Simulation summary

Bi3Mg4 (I-43d), neutral Mg-on-Bi antisite defect (Mg_Bi), 28-atom cell by hybrid DFT (HSE06) -> D(E) averaged from about 0.4 eV below to about 0.4 eV above EF 0.282 states/eV per atom
BaSbAs (P3m1), (11-20) surface, 12.0 Å film by DFT (LDA) -> D(E) averaged from about 0.2 eV below to about 0.2 eV above EF 0.370 states/eV per atom
tetragonal GaAgS2 by PBEsol+D3 -> calculated largest eigenvalue gap in the neighborhood of the Fermi level 0.982 eV, calculated energy separation between the highest filled and lowest empty states 0.982 eV; vs experiment: band gap = 2.67 eV (powder, UV-visible diffuse reflectance)
HfFr4Te4 (I-42m) by PET-MAD-S 1.6+D3(BJ) (machine-learned potential) -> ΔHf -1.16 eV atom⁻¹